DFT results

HSEsol predicts that ordered ZnTe0.5Se0.5 (P-4m2, No. 115) has a net spin moment of 0.00 μB/atom.
DFT (r2SCAN) gives the (031) Ti3SbN surface (Imma, No. 74) a work function φ of 4.02 eV.
r²SCAN+DMFT at 600 K with a fixed double counting predicts that manganese tin carbide (Mn3SnC) (Pm-3m, No. 221) has a relative DMFT spectral weight of the magnetic ions at the poorer gap edge (taken as 0 for no gap or a gap set by a wide band) of 0.00 % and a mean persistent Mn moment (DMFT) of 2.35 μ_B.
DFT (r2SCAN) predicts that the (001) Li2SO4·H2O surface (P2_1, No. 4) has a surface energy σ of 0.31 J m⁻².
Experimentally, NaRh2O4 (Pnma) has a volume of 10.51 Å³/atom (diffraction). DFT (r2SCAN) gives sodium rhodium oxide (NaRh2O4) (Pnma, No. 62) an atomic volume of 10.5 Å³/atom.
DFT (r2SCAN) predicts that rubidium dysprosium copper selenide (RbDy2CuSe4) (Cmcm, No. 63) has a heat of formation of -1.76 eV per atom.
DFT (r2SCAN) predicts that BaAlSiH (P3m1, No. 156) has an incompressibility of 53 GPa.
r²SCAN+U gives the (211) surface of MgMo2O4 (Fd-3m) (remark: may be polar) a surface energy σ of 1.87 J m⁻².